{"formula": "ScSi2", "sg": "I4/mmm", "xc": "GGA-PBEsol", "volume [Å³/atom]": 16, "observed": "ScSi2 (P6/mmm): volume 14.97 Å³/atom (diffraction)"}
{"formula": "KS3", "sg": "C2", "xc": "MACE-MPA-0+D3(BJ) (machine-learned potential)", "volume [Å³/atom]": 28}
{"formula": "YSO", "sg": "C2/m", "case": "Cm-ordered, unlike-pair fraction 54%", "xc": "SevenNet-0 (machine-learned potential)", "volume [Å³/atom]": 18}
{"formula": "AuSnSb", "sg": "P3m1", "xc": "PET-OMAD-S (machine-learned potential)", "volume [Å³/atom]": 24}